Q: What does r2SCAN give for RhNiZn2 (Fm-3m)?
A: The a-axis lattice constant is 5.854 Å.

Q: What does r2SCAN give for In4NP2As (Pmm2)?
A: The a-axis lattice constant is 4.040 Å, the b lattice parameter is 8.180 Å and the unit-cell parameter c is 5.659 Å.

Q: What does r2SCAN give for Pd5ScTe (P4/mmm)?
A: The a-axis lattice constant is 4.063 Å and the unit-cell parameter c is 7.390 Å.

Q: What does PBEsol give for a (001)-cut slab of CaO3Ru (thickness: approx. 8 Å) (remark: doubtful)?
A: The a-axis lattice constant is 5.535 Å, the b lattice parameter is 7.590 Å, the average distance from each atom to its closest neighbor is 1.998 Å and the height difference Δz between the highest and lowest atoms is 7.053 Å.

Q: What does PBEsol give for Ni substituting for Co (site 2 of 4) in Mn3Co7Pt2 (Pm) (1 in 14) (remark: doubtful)?
A: The a-axis lattice constant is 5.075 Å, the b lattice parameter is 3.533 Å, the unit-cell parameter c is 8.011 Å, the average of the 12 shortest interatomic distances from the doping site is 2.524 Å and the relative variation of the volume per atom is 0.358 %.

Q: What does r2SCAN give for S_O (4-fold site) in Cu2O4SiZn (C2/m) (1 of 16 replaced)?
A: The a-axis lattice constant is 11.52 Å, the b lattice parameter is 2.836 Å, the unit-cell parameter c is 5.309 Å, the average of the 4 shortest interatomic distances from the doping site is 2.171 Å and the relative variation of the volume per atom is 4.075 %.

Task: estimate the r2SCAN result for AlN6Sc2Y3 (C2/m).
Answer: a-axis lattice constant 5.699 Å, b lattice parameter 9.866 Å and unit-cell parameter c 5.677 Å

Q: What does r2SCAN give for Co2PdSc3 (P4/mmm)?
A: The a-axis lattice constant is 3.195 Å and the unit-cell parameter c is 9.601 Å.

Task: estimate the r2SCAN result for As3La8Se5 (R-3m).
Answer: a-axis lattice constant 8.682 Å and unit-cell parameter c 21.32 Å

Q: What does r2SCAN give for Si_Ga (10-fold site) in Ga5Mg6N (R-3c) (1 of 10 replaced)?
A: The a-axis lattice constant is 6.535 Å, the unit-cell parameter c is 34.48 Å, the average of the 10 shortest interatomic distances from the doping site is 2.793 Å and the relative variation of the volume per atom is -0.555 %.

Q: What does r²SCAN+D3(BJ) give for MoSe2Te2W (C2/m)?
A: The a-axis lattice constant is 27.82 Å, the b lattice parameter is 3.417 Å, the unit-cell parameter c is 5.919 Å, the crystal density is 8.373 g/cm3, the average distance from each atom to its closest neighbor is 2.594 Å and the conventional-cell β is 102.3 °.

Q: What does r2SCAN give for Co_Ru in Ba2LaO6Ru (P-1) (1 of 4 replaced) (remark: not the ground state)?
A: The a-axis lattice constant is 5.995 Å, the b lattice parameter is 6.008 Å, the unit-cell parameter c is 6.012 Å, the average of the 6 shortest interatomic distances from the doping site is 1.885 Å and the relative variation of the volume per atom is -1.436 %.

Task: estimate the r2SCAN result for Ru_Co in BaCoGa6 (P4/mmm) (1 of 4 replaced).
Answer: a-axis lattice constant 4.334 Å, average of the 8 shortest interatomic distances from the doping site 2.584 Å and relative variation of the volume per atom 1.290 %

When Ag2O4SiZn (Pc) is measured, a = 5.42 Å (powder X-ray diffraction, on the paper's own axes).
Task: estimate the r2SCAN result for Ag2O4SiZn (Pc).
Answer: a-axis lattice constant 5.474 Å, b lattice parameter 5.447 Å, unit-cell parameter c 8.783 Å and conventional-cell β 127.6 °

Task: estimate the r2SCAN result for Cr-site vanadium in CrFeY2 (R3m) (1 of 7 replaced).
Answer: a-axis lattice constant 3.740 Å, unit-cell parameter c 22.48 Å, average of the 3 shortest interatomic distances from the doping site 2.216 Å and relative variation of the volume per atom 0.483 %

Task: estimate the PBEsol result for Co7Ag (P1).
Answer: a-axis lattice constant 2.522 Å, b lattice parameter 4.364 Å and unit-cell parameter c 8.513 Å

Q: What does r2SCAN give for Sb_Sn in Bi2Pd6Sn (Cm) (1 of 4 replaced)?
A: The a-axis lattice constant is 5.716 Å, the b lattice parameter is 5.718 Å, the unit-cell parameter c is 11.03 Å, the average of the 12 shortest interatomic distances from the doping site is 2.836 Å and the relative variation of the volume per atom is 0.078 %.

Q: What does r2SCAN give for Ca4ClIN2 (R-3m)?
A: The a-axis lattice constant is 3.731 Å and the unit-cell parameter c is 41.47 Å.

Q: What does r2SCAN give for Fe_Ga (next to 1 As and 3 Sb) in AsGa2Sb (Pmn2_1) (1 of 16 replaced)?
A: The a-axis lattice constant is 4.150 Å, the b lattice parameter is 8.364 Å, the unit-cell parameter c is 5.899 Å, the average of the 4 shortest interatomic distances from the doping site is 2.551 Å and the relative variation of the volume per atom is -0.236 %.

Task: estimate the r2SCAN result for Ag_Mg in LiNbO3-type MgO3Ti (1 of 8 replaced).
Answer: a-axis lattice constant 5.102 Å, unit-cell parameter c 13.78 Å, average of the 6 shortest interatomic distances from the doping site 2.252 Å and relative variation of the volume per atom 1.772 %

Task: estimate the PBEsol result for Sn substituting for V in ZnV2O4 (I41/amd) (1 in 8).
Answer: a-axis lattice constant 5.917 Å, unit-cell parameter c 8.398 Å, average of the 6 shortest interatomic distances from the doping site 2.074 Å and relative variation of the volume per atom 2.862 %

Task: estimate the HSE06 result for F4KMoNaO2 (P4/nmm).
Answer: a-axis lattice constant 6.017 Å, unit-cell parameter c 8.337 Å, crystal density 2.928 g/cm3, average distance from each atom to its closest neighbor 2.016 Å and min. internuclear distance 1.732 Å

Q: What does r2SCAN give for GaGe3Ni4Sc2 (P-4m2)?
A: The a-axis lattice constant is 3.865 Å and the unit-cell parameter c is 9.859 Å.

Q: What does r2SCAN give for P substituting for O (site 2 of 4) in CaAl2O4 (P21/m) (3.12% P)?
A: The a-axis lattice constant is 5.572 Å, the b lattice parameter is 3.847 Å, the unit-cell parameter c is 7.158 Å, the average of the 4 shortest interatomic distances from the doping site is 2.235 Å and the relative variation of the volume per atom is 3.961 %.